{"formula": "cubic ZnS", "case": "biaxially strained by +1.2% in the (001) plane", "expt.": "unstrained ZnS (F-43m): Young's modulus 74.5 GPa (Cleartran grade), longitudinal speed of sound 5.4 km/s (from the elastic moduli and density); unstrained ZnS (cubic, F-43m): shear modulus 33 GPa (polycrystal, 293 K); unstrained ZnS (sphalerite, F-43m): Poisson's ratio 0.31 (isotropic polycrystal average)", "xc": "DFT-PBEsol", "G_VRH [GPa]": 34.49, "Hill Young's modulus EH [GPa]": 89.97, "energy difference ΔE with respect to the unstrained lattice [meV/atom]": 1.156, "Poisson's ratio νH in the Hill approximation": 0.304, "polycrystalline longitudinal sound velocity [km/s]": 5.411}